Cs2SiAs2 (space group Ibam) | r²SCAN+rVV10 | As EFG V_zz -16.29 10²¹ V/m² | field-gradient asymmetry (V_xx − V_yy)/V_zz at the As nucleus 0.97 | As-75 NQR line position 70.24 MHz | arsenic-75 nuclear quadrupole coupling 122.5 MHz
PtGe2 (space group Pa-3, No. 205) | GGA-PBE | atomic volume 19.1 Å3/atom [observed: PtGe2 (Pnnm): volume = 17.39 Å³/atom (diffraction)]